Calculated properties

Q: What does GW (G0W0@r2SCAN) give for Cd₃MgSe₃Te (space group P3m1, no. 156) (cell parameters taken from MgZn₃Se₃Te)?
A: The computed band gap is 1.63 eV.

Q: What does PBEsol+DMFT give for Ti₂GeN (space group R3̄m, no. 166)?
A: The computed band gap is 0.00 eV.

Task: estimate the HSE06 hybrid DFT result for CdZnSSe (space group Cm, no. 8).
Answer: computed band gap 2.12 eV
When Cd0.5Zn0.5S0.5Se0.5 (wurtzite, P63mc) is measured, the band gap is 2.43 eV (film, 300 K, optical transmission).

Task: estimate the PBEsol0 result for Al₂In₃P₂Sb₃ (space group R3m, no. 160) (biaxially strained by -1.5% in the (0001) plane).
Answer: computed band gap 1.01 eV